DFT results

Q: What does GW (G0W0@r2SCAN) give for AuSbOS (P2₁)?
A: The calculated maximum gap around the Fermi energy is 2.195 eV and the calculated energy of the lowest unoccupied state relative to the highest occupied state is 2.195 eV.

Task: estimate the HSE06 result for Si substituting for Zn in chalcopyrite ZnGeP2 (I-42d) (1 in 8).
Answer: calculated maximum gap around the Fermi energy 0.972 eV and calculated energy of the lowest unoccupied state relative to the highest occupied state 0.000 eV
When undoped ZnGeP2 (I-42d) is measured, the band gap is 2.0 eV (single crystal, absorption edge and electroreflectance).

Q: What does rVV10 give for a neutral Se vacancy (site 2 of 5) in W3MoSe5Te3 (P1) (24-atom cell) (remark: doubtful: it relaxed to a cell whose proportions differ from the given one's by over 8%)?
A: The calculated maximum gap around the Fermi energy is 0.386 eV and the calculated energy of the lowest unoccupied state relative to the highest occupied state is 0.386 eV.

Q: What does DD-r2SCANH give for O replacing F (next to 8 F, 1 La, 1 Na and 2 Sr) in NaSrLaF₆ (P3) (16.7% O) (remark: doubtful)?
A: The calculated maximum gap around the Fermi energy is 7.319 eV.

Task: estimate the HSE06 result for Pd replacing In in orthorhombic InS (Pnnm) (1 in 16) (remark: doubtful).
Answer: calculated maximum gap around the Fermi energy 0.793 eV and calculated energy of the lowest unoccupied state relative to the highest occupied state 0.793 eV
Experimentally, undoped InS (orthorhombic, Pnnm) has a band gap of 1.9 eV.

Task: estimate the GGA-PBEsol result for Ta substituting for Zr in ZrW2O8 (Pmn21) (1 in 4) (remark: doubtful: the moment doesn't fit the electron count, so bands are partly filled on this k-mesh).
Answer: calculated maximum gap around the Fermi energy 3.173 eV and calculated energy of the lowest unoccupied state relative to the highest occupied state 0.000 eV
As measured, undoped ZrW2O8 (P213) has a band gap of 4.0 eV.

Task: estimate the r2SCANh result for LiCd₂GaS₄ (I4̄2m).
Answer: calculated maximum gap around the Fermi energy 3.110 eV and calculated energy of the lowest unoccupied state relative to the highest occupied state 3.110 eV

Task: estimate the HISS+SOC result for Ge replacing Si (site 5 of 5) in ordered Sn₀.₁₂₅Si₀.₈₇₅C (Pmm2) (14.3% Ge).
Answer: calculated maximum gap around the Fermi energy 2.402 eV and calculated energy of the lowest unoccupied state relative to the highest occupied state 2.402 eV

Task: estimate the GGA-PBEsol result for Sr substituting for Pb (6-fold site) in Pb3O4 (P42/mbc) (1 in 12) (remark: doubtful: the moment doesn't fit the electron count, so bands are partly filled on this k-mesh).
Answer: calculated maximum gap around the Fermi energy 1.118 eV and calculated energy of the lowest unoccupied state relative to the highest occupied state 0.000 eV
When undoped Pb3O4 (red lead, P42/mbc) is measured, the band gap is 2.25 eV.

Q: What does HSE06 give for S replacing Cl (site 1 of 2) in Li₆NCl₃ (P3̄m1) (1 in 12) (remark: doubtful)?
A: The calculated maximum gap around the Fermi energy is 3.689 eV, the total magnetization of the cell is 0.000 μB and the maximum spin magnetic moment on a single atom is 0.000 μB.

Task: estimate the r2SCANh result for Ga replacing Tl in TlIn₅S₆ (P2₁/m) (1 in 4).
Answer: calculated maximum gap around the Fermi energy 1.768 eV and calculated energy of the lowest unoccupied state relative to the highest occupied state 1.768 eV

Task: estimate the GGA-PBEsol result for B substituting for Zn (site 2 of 4) in Zn4S3Se (Pmc21) (1 in 16) (remark: doubtful: the moment doesn't fit the electron count, so bands are partly filled on this k-mesh).
Answer: calculated maximum gap around the Fermi energy 1.254 eV and calculated energy of the lowest unoccupied state relative to the highest occupied state 0.000 eV

Q: What does B3LYP give for Ge7Si7C2 (P1) (remark: doubtful)?
A: The calculated maximum gap around the Fermi energy is 0.409 eV and the calculated energy of the lowest unoccupied state relative to the highest occupied state is 0.409 eV.

Task: estimate the GGA-PBEsol result for N replacing O (next to 2 Sc and 1 Ta) in Sc₂TaNbO₈ (Immm) (12.5% N) (remark: doubtful).
Answer: calculated maximum gap around the Fermi energy 0.943 eV

Task: estimate the optB86b-vdW result for Cd substituting for Zn in BaLa2ZnS5 (I4/mcm) (1 in 4).
Answer: calculated maximum gap around the Fermi energy 1.429 eV and calculated energy of the lowest unoccupied state relative to the highest occupied state 1.429 eV

Q: What does HSE06 give for Sc₄Al₄SO₁₁ (P1) (close pair)?
A: The calculated maximum gap around the Fermi energy is 4.860 eV, the calculated energy of the lowest unoccupied state relative to the highest occupied state is 4.860 eV and the E_int of the pair (< 0 for attraction) is -0.795 eV.

Q: What does HSE06 give for Br replacing Te in ordered CdS₀.₈Te₀.₂ (I4̄m2) (1 in 5)?
A: The calculated maximum gap around the Fermi energy is 1.540 eV and the calculated energy of the lowest unoccupied state relative to the highest occupied state is 0.000 eV.
In experiments on CdS0.8Te0.2 (alloy), the optical gap is 2.0 eV (film, direct allowed transition, Tauc plot).

Q: What does AM05 give for a neutral S monovacancy (site 2 of 3) in Na₅InS₄ (P2₁/m) (40-atom cell)?
A: The calculated maximum gap around the Fermi energy is 1.625 eV and the calculated energy of the lowest unoccupied state relative to the highest occupied state is 1.625 eV.

Q: What does HSE06 give for Au substituting for Cd in Cd2Zn2SeTe3 (P-4m2) (1 in 8)?
A: The calculated maximum gap around the Fermi energy is 1.202 eV and the calculated energy of the lowest unoccupied state relative to the highest occupied state is 0.000 eV.

Task: estimate the r2SCAN-L result for Mg₂HfSnO₆ (R3).
Answer: calculated maximum gap around the Fermi energy 4.292 eV and calculated energy of the lowest unoccupied state relative to the highest occupied state 4.292 eV

Task: estimate the GGA-PBEsol result for Cs₂NaScH₆ (Fm3̄m).
Answer: calculated maximum gap around the Fermi energy 2.580 eV and calculated energy of the lowest unoccupied state relative to the highest occupied state 2.580 eV

Task: estimate the DSH result for a neutral O monovacancy (site 3 of 4) in ordered Cd₀.₂₅Zn₀.₇₅O (P2₁) (32-atom cell).
Answer: calculated maximum gap around the Fermi energy 3.146 eV and calculated energy of the lowest unoccupied state relative to the highest occupied state 3.146 eV
As measured, Cd0.25Zn0.75O (alloy, P63mc) has a band gap of 2.46 eV (film, near-band-edge luminescence).

Task: estimate the HSE06 result for neutral antisite Al on the As sublattice (next to 2 Al and 2 In) in InAl₄P₂As₃ (I4̄m2) (30-atom cell).
Answer: calculated maximum gap around the Fermi energy 0.425 eV and calculated energy of the lowest unoccupied state relative to the highest occupied state 0.000 eV

Task: estimate the HSE06 result for Sc2PbZrO6 (Pmn21).
Answer: calculated maximum gap around the Fermi energy 4.265 eV and calculated energy of the lowest unoccupied state relative to the highest occupied state 4.265 eV

Task: estimate the HSE06 result for a neutral Sb monovacancy in In₃AlP₂Sb₂ (Fmm2) (32-atom cell).
Answer: calculated maximum gap around the Fermi energy 0.278 eV, calculated energy of the lowest unoccupied state relative to the highest occupied state 0.278 eV, total magnetization of the cell 1 μB and maximum spin magnetic moment on a single atom 0.173 μB

Q: What does r²SCAN give for a neutral Al monovacancy (site 3 of 3) in Ga₂Al₃As₄Sb (Imm2) (30-atom cell) (remark: doubtful: the moment doesn't fit the electron count, so bands are partly filled on this k-mesh)?
A: The calculated maximum gap around the Fermi energy is 0.921 eV and the calculated energy of the lowest unoccupied state relative to the highest occupied state is 0.000 eV.

Task: estimate the PBEsol+SOC result for Pb₂SnSeTe₂ (P3m1).
Answer: calculated maximum gap around the Fermi energy 0.234 eV and calculated energy of the lowest unoccupied state relative to the highest occupied state 0.234 eV

Q: What does GGA-PBEsol give for N replacing O (next to 1 Hf and 1 Zr) in Ba₃Hf₂ZrO₉ (P3̄m1) (1 in 18)?
A: The calculated maximum gap around the Fermi energy is 2.171 eV and the calculated energy of the lowest unoccupied state relative to the highest occupied state is 0.000 eV.

Task: estimate the HSE06 result for Si5GeSn4 (Imm2).
Answer: calculated maximum gap around the Fermi energy 0.516 eV and calculated energy of the lowest unoccupied state relative to the highest occupied state 0.516 eV

Q: What does HSE06+D3(BJ) give for YInSe₃ (P3m1)?
A: The calculated maximum gap around the Fermi energy is 1.442 eV and the calculated energy of the lowest unoccupied state relative to the highest occupied state is 1.442 eV.

Q: What does DD-PBE0 give for InB₂₆P₂₇ (F4̄3m)?
A: The calculated maximum gap around the Fermi energy is 1.546 eV and the calculated energy of the lowest unoccupied state relative to the highest occupied state is 1.546 eV.

Task: estimate the r²SCAN result for Cs₃PdH₅ (P4/mbm).
Answer: calculated maximum gap around the Fermi energy 2.550 eV and calculated energy of the lowest unoccupied state relative to the highest occupied state 2.550 eV